ScNiPd3In in R3m | PBEsol (remark: without LO-TO splitting) | highest optical phonon frequency at Γ 329 1/cm
BeMgGe2P4 in I-4 | PET-OMAD-S (machine-learned potential) (remark: without LO-TO splitting) | highest optical phonon frequency at Γ 538 1/cm
Ag2CuAsO4 in P1 | MACE-MPA-0 (machine-learned potential) (remark: without LO-TO splitting) | highest optical phonon frequency at Γ 725 1/cm
HfSiC2 in P-4m2 | HSE06 (remark: without LO-TO splitting) | highest optical phonon frequency at Γ 778 1/cm
CeRu2Sb2 in I4/mmm | PET-OMat-S (machine-learned potential) (remark: without LO-TO splitting) | highest optical phonon frequency at Γ 248 1/cm
Zr3PtNiCuAl3 in P-6 | HSE06 (remark: without LO-TO splitting) | highest optical phonon frequency at Γ 346 1/cm
Sr2PtAuIn12 in I4/mmm | PET-OMAD-S (machine-learned potential) (remark: without LO-TO splitting) | highest optical phonon frequency at Γ 183 1/cm
RuYF6 in R-3m | SevenNet-0 (machine-learned potential) (remark: without LO-TO splitting) | highest optical phonon frequency at Γ 544 1/cm
Ti3TaCo4 in P4/mmm | SevenNet-l3i5 (machine-learned potential) (remark: without LO-TO splitting) | highest optical phonon frequency at Γ 181 1/cm
NiRu4 in I4/mmm | PET-OMat-S (machine-learned potential) (remark: without LO-TO splitting) | highest optical phonon frequency at Γ 235 1/cm
ZrRuCoGa in F-43m | optPBE-vdW (remark: without LO-TO splitting) | highest optical phonon frequency at Γ 217 1/cm
C26H16 in P-1, at 2 GPa | rVV10 (remark: doubtful: the cell isn't fully relaxed; without LO-TO splitting) | highest optical phonon frequency at Γ 3133 1/cm
PtInGa in P4/nmm | PET-OMat-S (machine-learned potential) (remark: without LO-TO splitting) | highest optical phonon frequency at Γ 171 1/cm
Ag3PTe4 in P-43m | MACE-MPA-0 (machine-learned potential) (remark: without LO-TO splitting) | highest optical phonon frequency at Γ 263 1/cm
RbSnTe2 in I4/mcm | SevenNet-l3i5 (machine-learned potential) (remark: without LO-TO splitting) | highest optical phonon frequency at Γ 118 1/cm
Na3CrCl6 in P-31c | PET-OMat-S (machine-learned potential) (remark: without LO-TO splitting) | highest optical phonon frequency at Γ 332 1/cm
Pb3HgS2Se2 in R3m | PET-MAD-S 1.6 (machine-learned potential) (remark: without LO-TO splitting) | highest optical phonon frequency at Γ 226 1/cm
CaMnF6 in Fm-3m | SevenNet-0 (machine-learned potential) (remark: without LO-TO splitting) | highest optical phonon frequency at Γ 613 1/cm
AgPS3 in Immm | PET-OMat-S (machine-learned potential) (remark: without LO-TO splitting) | highest optical phonon frequency at Γ 613 1/cm
V5MoSi2 in P-4m2 | PET-OMat-S (machine-learned potential) (remark: without LO-TO splitting) | highest optical phonon frequency at Γ 348 1/cm
Ca3Cu2Be2P4 in P-3m1 | r2SCAN (remark: without LO-TO splitting) | highest optical phonon frequency at Γ 545 1/cm
CoPt2In3 in P-3m1 | r2SCAN (remark: doubtful; without LO-TO splitting) | highest optical phonon frequency at Γ 162 1/cm
Rb2LaReN4 in I-4 | PET-OMat-S (machine-learned potential) (remark: doubtful: it relaxed to a cell whose proportions differ from the given one's by over 8%; without LO-TO splitting) | highest optical phonon frequency at Γ 951 1/cm
SrPtO3 in Imma | MACE-MPA-0 (machine-learned potential) (remark: without LO-TO splitting) | highest optical phonon frequency at Γ 517 1/cm
Na2HfTaO6 in P4/mmm | PBEsol (remark: without LO-TO splitting) | highest optical phonon frequency at Γ 855 1/cm
Hg4S3Se in P-4m2 | Stillinger-Weber (force field) (remark: without LO-TO splitting) | highest optical phonon frequency at Γ 345 1/cm
SrSi2-type BaSi2 | SevenNet-0 (machine-learned potential) (remark: without LO-TO splitting) | highest optical phonon frequency at Γ 264 1/cm; vs observed: BaSi2 (orthorhombic, Pnma): highest zone-centre phonon = 486 cm⁻¹ (film, Raman microscopy)
PuAl2 in Fd-3m | PBEsol (remark: not the ground state; without LO-TO splitting) | highest optical phonon frequency at Γ 426 1/cm
Co4Ni3Ga in I4/mmm | MACE-MPA-0 (machine-learned potential) (remark: without LO-TO splitting) | highest optical phonon frequency at Γ 246 1/cm
LaMn2SiGeC in P4mm | PBEsol (remark: without LO-TO splitting) | highest optical phonon frequency at Γ 489 1/cm
Mo2CrRuN4 in P3m1 | SevenNet-0 (machine-learned potential) (remark: without LO-TO splitting) | highest optical phonon frequency at Γ 679 1/cm
Pt3Cu3Ga2 in Pmmm | HSE06 (remark: without LO-TO splitting) | highest optical phonon frequency at Γ 211 1/cm